DFT results

RhCu2Ga (P4/mmm), +2% uniaxial strain along [110] / SevenNet-0 (machine-learned potential) (remark: without LO-TO splitting) / highest optical phonon frequency at Γ: 222 cm^-1
CdO (Fm-3m), -0.8% biaxial strain in the (001) plane / PBEsol (remark: without LO-TO splitting) / highest optical phonon frequency at Γ: 280 cm^-1; vs lab value: unstrained CdO (rocksalt, Fm-3m): highest zone-centre phonon 262 cm⁻¹ (infrared measurements)
ordered Zr₀.₂₅Ti₀.₂₅Hf₀.₅O₂ (Immm) / PET-OMAD-S (machine-learned potential) / shear modulus (VRH average): 82.70 GPa / aggregate Young's modulus Y (VRH): 219.7 GPa / ν (Hill average): 0.328 / longitudinal acoustic velocity (polycrystalline average): 6.682 km s⁻¹ / transverse sound velocity v_t of the polycrystalline aggregate: 3.379 km s⁻¹ / Debye temperature from elastic wave velocities: 493.7 K
Cr₈N (Fm3̄m) / PBEsol (remark: without LO-TO splitting) / highest optical phonon frequency at Γ: 694 cm^-1
InAl2P2Sb (I-4m2) / PBEsol / wavenumber of the lowest-lying optical phonon at the Brillouin zone centre (negative if imaginary): 66.26 cm^-1
germanium tetrafluoride (I4̄3m), pressure: 2 GPa / r2SCAN+rVV10 / theoretical band gap: 5.81 eV
AlB₅P₅As (Pm), +1% strain applied along the [010] axis / HISS / theoretical minimum direct energy gap: 1.074 eV / strain energy per atom: 1.320 meV per atom / σ_uniaxial (tensile > 0): 3.197 GPa
Ba3Lu2O7 (I4/mmm), +2% biaxial strain in the (110) plane / r2SCAN / DOS within ~0.4 eV of E_F: 0.960 states/eV per atom / strain energy per atom: 7.702 meV per atom / ⟨σ_∥⟩ (tension positive): 3.431 GPa
TiW₂SiC₄ (P3m1), (0001) biaxial strain, ε = +2% / PBEsol+DMFT / max. long-lived d moment (PM state): 0.048 Bohr magnetons / largest instantaneous d-shell magnetic moment: 1.475 Bohr magnetons / ratio of the quasiparticle effective mass to the band mass: 1.020
Ba5Bi2OS (P4/mmm) / MACE-MPA-0 (machine-learned potential) / bulk modulus: 30 GPa
Nb₄CN (Cmmm), lattice parameters set to Hf₄CN values / PBEsol / DOS within ~0.2 eV of E_F: 0.751 states/eV per atom
NaBaAs (P-6m2) / PET-OMAD-S (machine-learned potential) / ΔE_f: -0.72 eV atom⁻¹
Zn3WN4 (I-42m) / PET-OMat-S (machine-learned potential) / bulk modulus: 138 GPa
lanthanum lutetium oxide (Pnma), (001) biaxial strain, ε = +2% / PET-MAD-S 1.6 (machine-learned potential) / strain energy per atom: 7.944 meV per atom / ⟨σ_∥⟩ (tension positive): 4.282 GPa
ordered SnSi₀.₅Ge₀.₅Se₃ (R3) / HSE06 (remark: doubtful: it includes the strain energy of another functional's geometry) / ΔE_f: -0.17 eV atom⁻¹
Cd2Be2S3Se (Amm2) / optB86b-vdW / theoretical minimum direct energy gap: 1.437 eV
Cs2Li4PSb (Pmm2) / MACE-MPA-0 (machine-learned potential) / ΔE_f: -0.53 eV atom⁻¹
Mo₄NbW (P3̄m1) / optB86b-vdW / DOS within ~0.2 eV of E_F: 0.532 states/eV per atom
Zn₂OS (I4̄2d), (100) biaxial strain, ε = -1.2% / r2SCAN / theoretical minimum direct energy gap: 1.729 eV
Y₂GaScInN₅ (Cm) / PET-MAD-S 1.6 (machine-learned potential) / ΔE_f: -1.14 eV atom⁻¹
Al₂Mg₂Ca (I4/mmm) / r2SCAN / wavenumber of the lowest-lying optical phonon at the Brillouin zone centre (negative if imaginary): 130.6 cm^-1
CdPbSSe (P3m1) / GLLB-SC (remark: doubtful) / conduction-band effective mass: 0.25 m₀
NbGaBa₂O₆ (Fm3̄m), (111) biaxial strain, ε = +1.5% / HSE06 / theoretical minimum direct energy gap: 4.675 eV
MgAs₂ (I4₁22) / PET-OMat-S (machine-learned potential) / direction-averaged lattice contribution to the thermal conductivity at room temperature: 4.232 W/m·K / lattice thermal conductivity perpendicular to the c axis at room temperature: 3.389 W/m·K / phonon thermal conductivity along the c-axis at room temperature: 5.917 W/m·K / orientation-averaged phonon thermal conductivity at room temperature for isotopically pure material: 4.260 W/m·K
ordered Si₀.₇₅Ge₀.₂₅O₂ (P2) / LDA (remark: doubtful: it includes the strain energy of another functional's geometry) / excess enthalpy over a mechanical mixture of Pbcn GeO₂ and Pbcn SiO₂: 14.70 meV per atom
AgRh₂Ca₂ (Immm) / HSE06 / theoretical band gap: 0.00 eV
Sc₆Se₃Te₂O (C2/m) / PBEsol / DOS within ~0.4 eV of E_F: 0.541 states/eV per atom / shear modulus (VRH average): 39.79 GPa / aggregate Young's modulus Y (VRH): 102.2 GPa / largest normal-mode wavenumber at the simulation cell's Brillouin-zone center: 361.8 cm^-1 / excess enthalpy over a mechanical mixture of R3̄m Sc₂SeTe and R3̄m Sc₂SeO: 86.94 meV per atom / ν (Hill average): 0.285
2H-YCuO2 (P63/mmc) / CAM-B3LYP / theoretical band gap: 7.22 eV; vs lab value: YCuO2 (phase not stated): optical gap 3.5 eV
Ni₂Co₂Ru (R3̄m), (0001) biaxial strain, ε = +1.6% / SCAN+rVV10 / DOS within ~0.2 eV of E_F: 1.165 states/eV per atom / DOS spin polarization near E_F: -42.91 % / largest single-site spin moment (m_max): 1.931 Bohr magnetons
N₂SeS₂O₂ (C2/c), pressure: 1.5 GPa / r2SCAN+D3(BJ) (remark: without LO-TO splitting) / highest optical phonon frequency at Γ: 1212 cm^-1
In₂AuBaGe (I4mm) / PBEsol / cell volume per atom: 25.2 Å3/atom
GaSc₂YN₄ (Pmm2) / LDA / theoretical minimum direct energy gap: 2.503 eV